First-principles data

3R-CuAlO₂; PBE; G_Hill 79.18 GPa; VRH Young's modulus 205.4 GPa; elastic constant C11 284.7 GPa; elastic constant C12 75.04 GPa; elastic constant C13 82.14 GPa
B₂PSb (space group R3m), (0001) plane strained biaxially by +2%; PBEsol; calculated lowest direct bandgap 1.250 eV
half-Heusler TiNiSn; PBE (remark: without LO-TO splitting); highest-frequency Γ mode without LO–TO splitting 227 cm-1 [experiment: highest zone-centre phonon 255 cm⁻¹ (Raman spectroscopy)]
NaTaN₂ (space group R3̄m); MS2; calculated band gap 1.47 eV